{"compound": "rhombohedral KYS₂", "space_group": "R3̄m", "method": "HSE06@PBE", "computed minimum vertical band gap [eV]": 4.124}
{"compound": "CuAu-ordered In₀.₅Ga₀.₅P", "method": "HSE06@PBE", "computed minimum vertical band gap [eV]": 1.768, "measured": "In0.5Ga0.5P (alloy, F-43m): band gap 1.9 eV (298 K, direct, random alloy (disordered Ga/In))"}
{"compound": "trigonal calcium antimonide", "space_group": "P3̄m1", "method": "HSE06@PBE", "computed minimum vertical band gap [eV]": 1.610}
{"compound": "wurtzite cadmium selenide", "space_group": "P6₃mc", "method": "GW (G₀W₀@PBE)", "computed minimum vertical band gap [eV]": 1.329, "measured": "band gap 1.74 eV (hexagonal)"}
{"compound": "ScInN2", "space_group": "P-4m2", "method": "DFT (PBE)", "computed minimum vertical band gap [eV]": 1.824}
{"compound": "zinc-blende Si₀.₅Ge₀.₅", "space_group": "F4̄3m", "system": "-1% biaxial strain parallel to (001)", "method": "HSE06 hybrid DFT", "computed minimum vertical band gap [eV]": 2.733}
{"compound": "B6P", "space_group": "R-3m", "system": "+2.4% biaxial strain in the (0001) plane, other dimensions held", "method": "DFT (PBEsol)", "computed minimum vertical band gap [eV]": 2.359}
{"compound": "rhombohedral cadmium germanium nitride", "space_group": "R3̄m", "system": "using the ZnGeN₂ cell parameters", "method": "HSE06@PBE", "computed minimum vertical band gap [eV]": 2.744}
{"compound": "hexagonal lanthanum oxide", "system": "-0.5% [112̄0] uniaxial strain", "method": "HSE06@PBE", "computed minimum vertical band gap [eV]": 5.824, "measured": "La2O3 (C-form, Ia-3): optical gap 5.6 eV (film, onset of strong absorption, UV absorption edge)"}
{"compound": "antifluorite rubidium sulfide", "system": "+1.6% biaxial (001) strain at constant perpendicular cell length", "method": "PBE0@PBE", "computed minimum vertical band gap [eV]": 4.060}
{"compound": "beta-cristobalite SiO2", "space_group": "I-42d", "system": "-1.5% biaxial strain in the (110) plane", "method": "DFT-LDA", "computed minimum vertical band gap [eV]": 5.815, "measured": "unstrained SiO2 (P42/mnm): optical gap 8.75 eV (single crystal, 290 K, optical absorption threshold)"}
{"compound": "orthorhombic thallium iodide", "space_group": "Cmcm", "method": "revTPSS", "computed minimum vertical band gap [eV]": 2.114, "measured": "band gap 2.8 eV"}